Calculated properties

When RbAu2PSe4 (I222) is calculated with HSE06 hybrid DFT, the V/N is 30.9 Å³ per atom.
We ran WC on PtNi3Si2 (P-6m2) (at 1.5 GPa) and found that its V/N is 11.8 Å³ per atom.
When Ba$_2$Ca$_2$PBiS (#107) is calculated with HSE06 hybrid DFT, the V/N is 33.7 Å³ per atom.
When AlAgPtCu (#216) is calculated with LAK, the V/N is 15.4 Å³ per atom.
We ran r2SCAN meta-GGA on ScNb2O6 (P-1) and found that its V/N is 11.9 Å³ per atom.
When In$_2$Zn$_5$S$_8$ (#119) is calculated with PET-OMat-S+D3(BJ) (machine-learned potential), the V/N is 21.3 Å³ per atom.
When ZnCd$_2$SSe$_2$ (#36) (+1.2% uniaxial deformation along [100]) is calculated with DFT (PBEsol), the V/N is 25.0 Å³ per atom.
We ran MACE-MPA-0 (machine-learned potential) on isoferroplatinum (Pt$_3$Fe) (2.5 GPa) (remark: not the ground state) and found that its V/N is 14.8 Å³ per atom. Measurements on Pt3Fe (Pm-3m) at ambient pressure find a volume of 14.42 Å³/atom (diffraction).